Computed values

compound, space group, system, method, remark, average volume per atom [Å³/atom], experiment
In4Ta2O11, No. 2, -, SevenNet-0 (machine-learned potential), -, 13.1, -
TiNb2WCo2, No. 107, -1.5% biaxial strain in the (001) plane, HSE06, -, 14.3, -
TiAl5TaMn2, Cm, -, r2SCAN, -, 14.3, -
Pt3ZrO, No. 221, -, rMS-RPBEl, -, 15.7, -
NaGaGeO4, I-4, -, MACE-MPA-0 (machine-learned potential), -, 15.1, -
CrSi, No. 198, +3% biaxial strain in the (111) plane, BEEF-vdW, -, 12.5, unstrained CrSi (P213): volume 12.33 Å³/atom (diffraction)
Pb3BiO6, R-3, -, PBEsol, -, 15.8, -
ordered HgAs0.75P1.25, No. 1, -, PET-OMat-S+D3(BJ) (machine-learned potential), -, 24.6, -
ordered Ba0.5Sr0.5HBr2, No. 6, -, PET-OMat-S (machine-learned potential), -, 29.5, -
Ag5Cu3, No. 38, +0.8% uniaxial strain along [010], EAM (force field), -, 15.5, -
TiW2Al2, No. 127, -, SevenNet-l3i5 (machine-learned potential), doubtful: it relaxed to a cell whose proportions differ from the given one's by over 8%, 15.5, -
ordered LuSc3Sb0.5As3.5, No. 44, -2% uniaxial strain along [010], PET-MAD-S 1.6 (machine-learned potential), -, 21.3, -
LaLu2Co2B2O3, No. 139, -, PET-MAD-S 1.6 (machine-learned potential), -, 12.3, -
TiNbO4, I-4m2, -, r2SCAN, -, 12.4, -
W5MoN6, No. 156, -, optB88-vdW, -, 11.9, -
RuNiCu, No. 44, at 10 GPa, PBEsol, -, 11.4, -
HgZnS2, P63mc, -, PET-OMat-S (machine-learned potential), -, 23.4, -
C16H10ZnN4O2, No. 2, +1.2% uniaxial strain along [100], rVV10, -, 9.9, -
TiNb2AlC3, No. 160, -, PET-OMat-S (machine-learned potential), -, 12.1, -
zinc-blende GaSb, F-43m, -1.6% biaxial strain in the (001) plane, PET-OMAD-S (machine-learned potential), -, 28.1, -
CuPtNi2Al2, No. 38, -, EAM (force field), -, 13.2, -
MnNi7, No. 166, -, r2SCAN, doubtful, 10.9, -
TaNbCN, C2/m, -, PBEsol, -, 10.8, -
ScTlTe3, Cmc21, -, rev-vdW-DF2, -, 32.9, -